Simulation summary

compound  space group  case  functional  remark  result  expt.
ordered ZnSe₀.₂Te₀.₈(112̄0) slab  R3m, No. 160  8.5 Å thick  WC  -  ionization potential 5.36 eV  -
chalcopyrite AgAlSe₂(110) slab  -  4.2 Å thick  HSE06@PBE  -  electron affinity (EA) 3.30 eV  -
GeP  C2/m, No. 12  isolated sheet, 1L  PBE+D3(BJ)  -  E_f 0.08 eV atom⁻¹  -
L12 Ni₃Fe(111) slab  -  6.1 Å thick  WC  -  magnetic moment per atom 1.26 μB/atom  -
Si₃GeAs₄O₂  P1, No. 1  -  MACE-MPA-0 (machine-learned potential)  -  cell volume per atom 21.5 Å³/atom  -
InI  Cmcm, No. 63  -  r²SCAN  -  a-axis length 4.882 angstrom; lattice constant b 12.89 angstrom; c-axis lattice parameter 4.816 angstrom; crystallographic density D_x 5.299 g/cm^3; mean NN distance 3.222 angstrom; minimum nearest-neighbour distance 3.222 angstrom  a = 4.75, b = 12.76, c = 4.91 Å (diffraction, on the paper's own axes), density 5.32 g/cm³ (orthorhombic, 298 K)
InGa2As2Sb  P3m1  (11-20) surface, 6.3 Å film  LDA  -  electron affinity (EA) 4.76 eV  -
B₆N₃AsP₂  P31m, No. 157  -  HSE06@PBE  doubtful: the step to a band edge, which was taken from another method's bands, may not hold here  calculated lowest direct bandgap 0.497 eV  -
cristobalite-like GeSe₂(110) slab  I4̄2d, No. 122  12.2 Å thick  PBE  -  calculated E_gap 1.41 eV  bulk GeSe2 (amorphous): optical gap 2.2 eV (optical absorption)
GaAlAsSb  Pmm2, No. 25  Sn on the Ga site (Sn(Ga)), 1 out of 8  PET-OMat-S (machine-learned potential)  -  substitutional energy 0.63 eV  -
KAlF₄  I4̄m2, No. 119  Sr on the K site (Sr(K)), 1 out of 8  r2SCAN+rVV10  -  substitutional energy 1.00 eV  -
AlPb5S2Se2Te2  Cm  close pair  LAK  doubtful: it includes the strain energy of another functional's geometry  pair interaction energy E_int (negative values indicate attraction) -0.418 eV  -
4H-BaMnO₃  -  -  PBEsol  not the ground state  maximum site-projected spin moment 2.388 Bohr magnetons  BaMnO3 (P63cm): ordered moment 1.31 μB (for Mn, at 1.7 K, by neutron diffraction, on a powder)
InAl2PAs2  I-4m2  -  revTPSS  -  hole conductivity effective mass (directional harmonic mean) 0.228 m_e  -
Cu3BrI2  Imm2  (100) surface, 6.3 Å film  PBE  -  mean NN distance 2.461 angstrom; film thickness t from the outermost nuclear positions 4.977 angstrom; minimum nearest-neighbour distance 2.375 angstrom  -
Cd₃SeS₂  Imm2, No. 44  As on the S site (As(S)), 1 out of 10  PBEsol  doubtful: it relaxed to a cell whose proportions differ from the given one's by over 8%  total spin magnetic moment of the cell 0.291 Bohr magnetons; maximum site-projected spin moment 0.055 Bohr magnetons  -